Computed values

At the DFT (PBEsol) level, TaNaO3 (R-3) shows a formation energy of -2.7 eV per atom. In the lab, TaNaO3 (orthorhombic perovskite, Pnma) shows a formation enthalpy of -1378 kJ/mol (powder, 298 K, oxide melt solution calorimetry with thermochemical cycle).
According to SevenNet-0 (machine-learned potential), antimony replacing germanium in GeSi3C3Sn (P3m1) (1/4 substitution) has a substitution energy of 0.2 eV.
At the PW91 level, GaAlIn6N8 (Cm) shows a computed band gap of 0.5 eV.
At the DFT (PBEsol) level, a neutral scandium-on-magnesium antisite defect in CsCl-type ScMg (32-atom supercell, Mg-rich conditions) shows a formation energy of 0.6 eV.